DFT results

- francisite-type YCu<sub>3</sub>O<sub>2</sub>(SeO<sub>3</sub>)<sub>2</sub>Cl: HSE06 calculated VBM–CBM gap 3.36 eV
- Lu<sub>2</sub>TiO<sub>5</sub> in Pnma, no. 62: HSE06 calculated VBM–CBM gap 4.85 eV
- C<sub>14</sub>H<sub>22</sub>N<sub>2</sub>NiO<sub>4</sub>S<sub>4</sub> in P-1, no. 2: HSE06 calculated VBM–CBM gap 2.67 eV
- RbPb<sub>3</sub>Cl<sub>7</sub> in C2/m, no. 12: r²SCAN+rVV10 calculated VBM–CBM gap 3.50 eV
- YRh<sub>2</sub>GaSi in P4/nmm, no. 129: HSE06 calculated VBM–CBM gap 0.00 eV
- FeAsP in Pmn2<sub>1</sub>, no. 31: r²SCAN calculated VBM–CBM gap 0.58 eV
- lutetium vanadate (LuVO<sub>4</sub>) in P4/nbm, no. 125: HSE06 calculated VBM–CBM gap 3.66 eV; vs observed: LuVO4 (I41/amd): band gap = 3.76 eV (optical absorption)
- Ca2InGaF8 in P2/m: HSE06 calculated VBM–CBM gap 3.39 eV
- PtS<sub>6</sub>Cl<sub>2</sub> in P-1, no. 2: HSE06 calculated VBM–CBM gap 2.58 eV
- Ta<sub>14</sub>NbV in Cmmm, no. 65: r²SCAN calculated VBM–CBM gap 0.00 eV
- SrCaAg<sub>2</sub>Bi<sub>2</sub> in P3m1, no. 156: HSE06 calculated VBM–CBM gap 0.13 eV
- Y<sub>2</sub>Si<sub>4</sub>CN<sub>6</sub> in P2<sub>1</sub>/c, no. 14: HSE06 calculated VBM–CBM gap 4.35 eV
- LaCrZr2N4 in Cmcm: r²SCAN calculated VBM–CBM gap 0.00 eV
- AcRhF7 in P21: HSE06 calculated VBM–CBM gap 2.34 eV
- Pd3Ag2Sb2 in R-3m: r²SCAN calculated VBM–CBM gap 0.00 eV
- NaLiPdF5 in C2/c: HSE06 calculated VBM–CBM gap 2.83 eV
- Ca2CuHfSe5 in Cmc21: HSE06 calculated VBM–CBM gap 0.00 eV
- CrB<sub>2</sub>O<sub>4</sub> in C2/c, no. 15: HSE06 calculated VBM–CBM gap 3.29 eV
- Sc<sub>4</sub>Mg in I4/m, no. 87: r²SCAN calculated VBM–CBM gap 0.00 eV
- Ag<sub>4</sub>Ni<sub>2</sub>F<sub>9</sub> in C2/c, no. 15: HSE06 calculated VBM–CBM gap 0.00 eV
- Pd<sub>4</sub>InSb<sub>3</sub> in Imm2, no. 44: r²SCAN calculated VBM–CBM gap 0.00 eV
- PbRhPuO<sub>6</sub> in P-31c, no. 163: HSE06 calculated VBM–CBM gap 1.59 eV
- CaMg<sub>2</sub>Co<sub>9</sub> in R-3m, no. 166: r²SCAN calculated VBM–CBM gap 0.00 eV
- BaSr<sub>2</sub>Po<sub>3</sub> in P-3m1, no. 164: HSE06 calculated VBM–CBM gap 2.10 eV